Simulation summary

formula, space group, case, functional, calculated band-gap energy [eV], experiment
Al3As2Sb, No. 8, -, r²SCAN, 1.19, -
MoCl6, Im-3m, -, r²SCAN, 1.46, -
Mg3CdZn4O8, No. 6, +1% uniaxial strain along [001], GGA-PBEsol, 0.84, -
In8N7As, Cm, -, GGA-PBE, 0.00, -
Ta6CN2, P312, -0.8% biaxial strain in the (10-10) plane, r2SCAN+rVV10, 0.00, -
Sc2O2S, No. 194, -, GGA-PBEsol, 1.94, -
Zn2SnSiO6, No. 146, -, r²SCAN, 3.12, -
ordered Cd0.5Hg0.5S, No. 115, -1.5% biaxial strain in the (001) plane, GW (G₀W₀@PBE), 0.70, -
SnGeSeTe, -, "nanosheet, -0.8% uniaxial strain in its plane, at right angles to a shortest lattice vector", rSCAN, 0.84, -
HfSn2O6, P-3m1, -, HSE06@PBE, 2.93, -
MoB-type WB, -, -1% biaxial strain in the (001) plane, LDA, 0.00, "unstrained WB (I41/amd): band gap 0 eV (a metal, no gap)"
Ga3As2Sb, No. 156, -1% biaxial strain in the (0001) plane, PBEsol+D3(BJ), 0.00, -